Computed values

Compound  Symmetry  Case  Theory  Computed direct gap Eg,dir [eV]  expt.
rhombohedral SnSi6Ge7  R3, rhombohedral  +0.8% biaxial strain in the (0001) plane  PBE0@PBE  2.425  -
ScCu3Se3  R-3  +3% biaxial strain in the (0001) plane, other dimensions held  PBE0  2.671  -
hexagonal GaTaC2  P63mc, hexagonal  -  PBE0  2.575  -
Ge5Si3  P3m1  -  HSE06  0.944  -
rhombohedral InAlS3  R3c, rhombohedral  +4.5% shear strain between [11-20] and [0001]  HSE06@PBE  2.436  -
anatase-type stannic oxide  I41/amd, tetragonal  -  PW91  0.996  SnO2 (P42/mnm): band gap = 3.47 eV (298 K)
orthorhombic TiO2 (titania)  Pnma, orthorhombic  +0.75% shear strain between [100] and [001]  PBEsol  3.310  unstrained TiO2 (anatase, I41/amd): smallest direct gap = 3.5 eV
tetragonal Pb3ZrTi2O9  P4mm, tetragonal  -  PBEsol+U  2.543  -
cubic Pb2ZrTiO6 (PZT 50/50)  Fm-3m, cubic  -  PBEsol  2.426  -
trigonal Ga2AlP3  P3m1, trigonal  -  PBE  1.597  -
trigonal Mg3H4O5  P-3m1, trigonal  +1% uniaxial strain along [1-100]  PBE0@PBE  6.728  -
Ag2Cu2TeO6  C2/m  on the lattice of Na2Cu2TeO6  PBEsol  0.546  -
monoclinic Ba2BiTaO6  C2/m, monoclinic  -1% biaxial strain in the (100) plane  WC  2.460  Ba2BiTaO6 (R-3): band gap = 3.2 eV (film, 40 nm, optical absorption)
SnTe (tin(II) telluride)  -  atomically thin sheet  LDA  0.486  -
rhombohedral SiGe  R-3m, rhombohedral  -  SCAN  1.242  -
ZnCdIn4O8  F-43m  -  HSE06@PBE  2.503  -